DFT results

Compound, Symmetry, Method, Remark, Volume per atom [Å3/atom], expt.
Ti5Mo, Cmmm, r2SCAN, -, 17, -
Cu₂InS₃, Cm, PET-OMat-S (machine-learned potential), -, 20, -
Fe₂CoNi₄, R3m, r2SCAN, -, 11, -
CoFe₃PtNi₃, Cm, SevenNet-0 (machine-learned potential), -, 12, -
Al₂Ge₂O₇, P2₁/c, r2SCAN, -, 11, Al2Ge2O7 (C2/c): volume = 11.39 Å³/atom (diffraction)
B2PSb, R3m, r2SCAN, -, 15, -
CaBiSbO6, P312, LDA, -, 14, -
Ga₅InSb₄As₂, P1, PBEsol, -, 27, -
Hf₂ZrSSe₅, Cm, rev-vdW-DF2, -, 25, -
Mg2C3, Pnnm, PBEsol, -, 12, -
RuPd3Ge4, Pm, optPBE-vdW, -, 16, -
VAlO₃, P2₁/m, PET-OMat-S+D3(BJ) (machine-learned potential), not the ground state, 11, -
W₃SeS₄Te, Cm, rev-vdW-DF2, -, 20, -
Sc₄AsSe₄, I4/m, r2SCAN, -, 22, -
Cu₃SbTeS₃, Cm, r2SCAN, -, 21, -
GaGeS, C2/m, rev-vdW-DF2, -, 23, -